Calculations on MoO2Cl2 (molybdenum dichloride dioxide) in Cmc21 (pH: 7) with a Pourbaix diagram (r2SCAN, with tabulated energies of ions and oxides) yield an energy above the Pourbaix hull at pH = 7 and E = 1.23 V of 0.55 eV/atom, a fraction of non-O, non-H atoms dissolved or released as gas at pH 7 and 1.23 V of 100 % and a volume of O-bearing solid corrosion products normalized to the volume of material consumed (pH 7, 1.23 V) of 0.0.

With DFT-HSE06, we obtain for Mg4CuAg3Sb4 (magnesium copper silver antimonide) in I-4m2 (temperature: 300) (remark: k-mesh untested) a largest eigenvalue of the κl tensor at 300 K (HSE06 + BTE) of 0.72 W m-1 K-1, a direction-averaged LTC in the isotopically pure limit at 300 K (phonon BTE at the HSE06 level) of 0.66 W m-1 K-1, an a-axis lattice thermal conductivity at 300 K (BTE, HSE06) of 0.63 W m-1 K-1, a phononic thermal conductivity κph parallel to the crystallographic b axis at 300 K from the BTE at the HSE06 level of 0.63 W m-1 K-1 and a c-axis lattice thermal conductivity at 300 K from the Boltzmann transport equation with HSE06 of 0.72 W m-1 K-1.

Calculations on MoRe2B (molybdenum rhenium boride) in Cmcm with DFT-PBEsol yield a cell volume per atom of 12 Å³/atom.

With phonons alone in r2SCAN, at 300 K, we obtain for Ti5Ge3 in P63/mcm an electronic mean free path ℓ at T = 300 K from r²SCAN, with any spin–orbit coupling correction included of 4.4 nm and a ρph(300 K) from r2SCAN with any SOC correction of 56.16 μΩ·cm.

Calculations on NaLaAl3Si5 (sodium lanthanum aluminum silicide) in P3m1 with DFT-r2SCAN yield a D_calc of 2.98 g/cm³, an energy relative to competing phases of 82 meV/atom, a cohesive energy (E_coh) of 4.11 eV/atom and a DOS at the Fermi level of 0.22 per eV per atom.

With DFT-HSE06, we obtain for Sc5Pt2Au3PbSn2Bi2 in P63mc a formation enthalpy of -0.8 eV/atom.

With DFT-HSE06, we obtain for CaZrO2 in P63/mmc a calculated band gap Eg of 1.3 eV.

Calculations on TaAu2 in P6/mmm with r2SCAN+rVV10 yield a Drude plasma frequency for E ∥ a of 3.27 eV, a plasma energy along the b direction of 3.27 eV, an ωp (E ∥ c) of 7.40 eV and a maximum directional plasma frequency ωp,max of 7.40 eV.

With DFT-r2SCAN, we obtain for Mg2CdV2O8 in Cmce a total magnetic moment per atom of 0.0 μ_B/atom.

With DFT-HSE06, we obtain for Ti3Po2O10 in P-1 a clamped-ion dielectric permittivity ε(∞) of 5.81, a lowest optical phonon frequency at Γ of 62 cm⁻¹ and a top of the phonon spectrum at Γ with the LO–TO correction applied of 844 cm⁻¹.

With r2SCAN+U, we obtain for CmVO4 in P21/c (temperature: 600) (remark: without scattering by spins) a maximum directional κL at 600 K from the r2SCAN+U phonon Boltzmann transport equation of 1.54 W m-1 K-1, a r2SCAN+U BTE mean phonon thermal conductivity at 600 K neglecting phonon-isotope scattering of 1.38 W m-1 K-1, a r2SCAN+U phonon thermal conductivity in the a direction at 600 K from Boltzmann transport theory of 1.29 W m-1 K-1, a r2SCAN+U phonon thermal conductivity in the b direction at 600 K from the Boltzmann transport equation of 1.31 W m-1 K-1 and a c-axis lattice thermal conductivity at 600 K from the Boltzmann transport equation with r2SCAN+U of 1.53 W m-1 K-1.

Calculations on the (100) surface of VCr3B8 in Pm (no spin) with DFT-PBEsol yield a surface energy of 3.4 J/m2.

With a photodiode's simulation (drift-diffusion, with HSE06's gap and AMSET on r2SCAN's bands), we obtain for MgGa2Te2Se2 in C2 (wavelength: 430, thickness: 400, diameter: 20, bias: 0.8, gap: HSE06, bands: semilocal) a bandwidth (BW) as a photodiode of 36.11 GHz, a photodiode quantum efficiency (QE) at 430 nm of 100 %, an efficiency-bandwidth product of 35.99 GHz and a photocurrent density at saturation of 6130.4 A/cm².

Calculations on C15 YFe2 in Fd-3m with DFT-r2SCAN yield a cell volume per atom of 17 Å³/atom.

With r2SCAN+rVV10, we obtain for Cd3O2Se in Pnma (no spin) a D_calc of 6.16 g/cm³ and a cohesive energy (E_coh) of 3.08 eV/atom.

Calculations on a (0001) slab of Mg(BF4)2 (magnesium tetrafluoroborate) in P-3m1 with DFT-r2SCAN yield an E_vac − E_VBM of 11.2 eV.

Calculations on the Pd-Be compound Pd2Be in R-3m with DFT-r2SCAN yield a D_calc of 9.58 g/cm³, an energy relative to competing phases of 132 meV/atom, a cohesive energy (E_coh) of 4.36 eV/atom and a DOS at the Fermi level of 0.30 per eV per atom.

With vdW-DF-cx, we obtain for Ca2LaN2 (calcium lanthanum nitride) in R-3m a formation enthalpy of -1.1 eV/atom.

Calculations on Ge4Mo3N9 in R3m with DFT-r2SCAN yield a ratio of the second-largest to the largest principal plasma energy of 1, an α_sol (flat surface) of 69 %, a T_vis (daylight, 200 nm thick film) of 2 %, a localised surface plasmon Q factor (−ε1/ε2) for 555 nm light of 0.00, a reflectance (555 nm) of 29 % and a difference in reflectivity between polarization directions at a wavelength of 555 nm of 2 points.

With DFT-r2SCAN, we obtain for WFe2B2 (tungsten iron boride) in Cmmm a G-modulus of 164 GPa and a Young's modulus E of 411 GPa.

Calculations on CuPtO2 in Pmna (temperature: 300, mass of: Pt, mass: 106.4) with Boltzmann equation in the hybrid HSE06, with Pt's mass set to 106.4 (remark: without scattering by spins) yield a κph,b (300 K, HSE06 BTE, modified mass for one atomic species) of 61.59 W m-1 K-1 and a κph parallel to c at 300 K from the Peierls–Boltzmann equation at the HSE06 level, with one element assigned a different mass of 68.68 W m-1 K-1.

Calculations on CsRb3Hf4Ge3O16 (100) in P1 with DFT-r2SCAN (remark: perhaps lowered by a distortion) yield a surface energy of 0.8 J/m2.

With DFT-HSE06, we obtain for Na6Cd9TiSn2O18 in C2 a cell volume per atom of 13 Å³/atom.

With Boltzmann equation in r2SCAN+rVV10, we obtain for Mg3BiN (magnesium bismuth nitride) in P63/mmc (temperature: 300) a r2SCAN BTE lattice thermal conductivity at 300 K, averaged over x, y and z of 3.86 W m-1 K-1, a lowest directional κL at 300 K (r2SCAN, phonon BTE) of 3.78 W m-1 K-1, a ratio of largest to smallest principal lattice thermal conductivity at 300 K from the phonon Boltzmann equation at the r²SCAN level of 1.06, a r2SCAN BTE mode-averaged phonon linewidth normalized by frequency at 300 K of 1.89 % and a proportion of κL due to wave-like phonon tunnelling at 300 K (Boltzmann equation, r2SCAN) of 11.28 %.